Simulation summary

Formula, Symmetry, Case, Method, Remark, Result, experiment
GeZrO₄, "P2₁/m, No. 11", -, GGA-PBE, doubtful, hole eff. mass (directional harmonic avg.) 2.938 m_e, -
SrIn₂, "P6₃/mmc, No. 194", under uniaxial strain of +2% in the [11̄00] direction, GGA-PBE, -, avg. transverse strain ε_T -0.505 %, -
Li₄SrSe₂I₂, "P4/mmm, No. 123", "uniaxial strain ∥ [110]: +2%, transverse dimensions constant", GGA-PBEsol, -, conduction-band effective mass 0.56 m_e, -
perovskite BaZrS₃, -, "(100) plane strained biaxially by +3%, remaining dimensions unchanged", HSE06@PBE, -, theoretical minimum direct band gap 1.811 eV, "unstrained BaZrS3 (Pnma): band gap 1.92 eV (single crystal, 295 K, band-to-band photoluminescence)"
wurtzite CdSe, "P6₃mc, No. 186", under uniaxial strain of +2% in the [0001] direction, SCAN, -, cell volume per atom 29 Å³/atom, unstrained CdSe (P63mc): volume 28.05 Å³/atom (diffraction)
NaLa₂FeO₆, "R3̄, No. 148", -, GGA-PBEsol, -, total magnetic moment per atom 0.3 Bohr magnetons per atom, -
GeSn3S5Se3, Pm, +1.6% biaxial strain in the (001) plane, PBE+D3(BJ), -, longest S–neighbour distance in the first coordination sphere 2.631 Å; lattice strain Δd/d_0 of the (001) planes -1.726 %, -
CoAl, R-3m, -, rev-vdW-DF2, -, DOS near E_F (about ±0.2 eV) 0.890 states/eV per atom; ⟨v_F⟩ 3.534 10⁵ m/s; spin polarization ratio near the Fermi energy -23.48 %; largest atomic spin magnetic moment 0.617 Bohr magnetons; ΔE relative to Cm 132.4 meV per atom, -